First-principles data

Q: What does optB86b-vdW give for HPbOI in C2/m?
A: The mean atomic volume is 21 Å^3/atom.
In the lab, HPbOI (Pnma) shows a volume of 21.56 Å³/atom (diffraction).

Q: What does AM05 give for Y2Ga in I4/mmm?
A: The near-Fermi-level density of states (DOS, window half-width ≈ 0.2 eV) is 0.877 states/eV per atom and the Fermi velocity averaged over the Fermi surface is 2.689 10⁵ m/s.

Task: estimate the HISS result for Sc2YGaN4 in C2/m.
Answer: average electron effective mass 0.36 m_0

Q: What does BEEF-vdW give for AcSCl in F-43m (-0.5% biaxial strain in the (111) plane)?
A: The calculated minimum vertical band gap is 3.881 eV.

Q: What does optB88-vdW give for ordered RbTa0.5Nb0.5S3 in Imm2 (remark: doubtful: the cells may differ in a second way, such as a distortion that only some of them made, so their differences needn't come from the stated change)?
A: The mean atomic volume is 27 Å^3/atom.

Task: estimate the rVV10 result for WHfMo2S8 in P-6m2 (at the lattice parameters of WTiMo2S8).
Answer: near-Fermi-level density of states (DOS, window half-width ≈ 0.4 eV) 0.116 states/eV per atom

Q: What does r2SCAN give for zirconium germanate (ZrGeO4) in I4_1/amd (ε_biax = +1% in the (001) plane)?
A: The ε_⊥ (normal to the (001) plane) is -0.637 %.

Task: estimate the r2SCAN+D3(BJ)-ATM result for strontium stannate (SrSnO3) in Cmcm.
Answer: mean atomic volume 13 Å^3/atom
Experimentally, SrSnO3 (Pnma) has a volume of 13.13 Å³/atom (diffraction).